Computed values

[PBEsol] Ge4S7Se (R3m), neutral missing Ge atom (next to 6 S), 24 atoms per supercell, pure elements as reference: defect formation energy = 4.63 eV
[PBEsol] SiGe (P3m1), neutral H interstitial, periodic cell with 32 atoms: calculated E_LUMO − E_HOMO = 0.000 eV
[PBE] wolframite-type VInO4 (P2/c), (010) facet, 11.5 Å thin film: electron affinity χ = 5.26 eV
[PBEsol] SnGe3Te4 (Cm), (010) facet, 10.6 Å thin film: calculated direct band gap = 0.536 eV
[r2SCAN] Hf6O (P-31c): DOS within ~0.4 eV of EF = 0.515 states/eV per atom
[PBEsol] ZnCd3S4 (P-43m): calculated bandgap energy = 1.18 eV
[LDA] β-PbO (Pbcm): calculated direct band gap = 2.129 eV; vs experiment: PbO (P4/nmm): smallest direct gap 2.84 eV (300 K, optical absorption)
[SevenNet-l3i5 (machine-learned potential)] Cs2CdF4 (I4/mmm): elastic stiffness c44 = 10.05 GPa, νH = 0.307, aggregate compressional wave velocity VP = 3.181 km s⁻¹, speed of sound (shear waves, polycrystal) = 1.679 km s⁻¹, Debye temperature from elastic constants = 198.7 K
[PBEsol+D3] Ga3TlGe4Te4 (Cm) (remark: doubtful: it includes the strain energy of another functional's geometry): enthalpy of formation = -0.16 eV atom⁻¹
[PBE+D3(BJ)] InGaSe2 (P3m1), sheet, 1 layer (remark: doubtful): valence band maximum below the vacuum level = 5.83 eV
[PBE] C1b PtMnSb, (110) facet, 4.3 Å thin film: work function = 4.31 eV
[PBE] Al2CTe (R3m), (11-20) facet, 7.3 Å thin film: valence band maximum below the vacuum level = 4.65 eV
[HSE06] Zn2SeTe (P3m1), (11-20) facet, 8.3 Å thin film: valence band maximum below the vacuum level = 6.03 eV
[PBEsol] ScTe (P6_3/mmc), neutral missing Te atom (site 2 of 2), 32-atom host supercell, Te-rich regime: defect formation energy = 3.57 eV
[PBEsol] MoW2 (Fmmm), (010) facet, 8.9 Å thin film: surface energy σ = 3.41 J/m^2
[PBEsol] Ba2SrTi3O9 (P4mm): lattice parameter a = 3.939 Å, c-axis length = 11.96 Å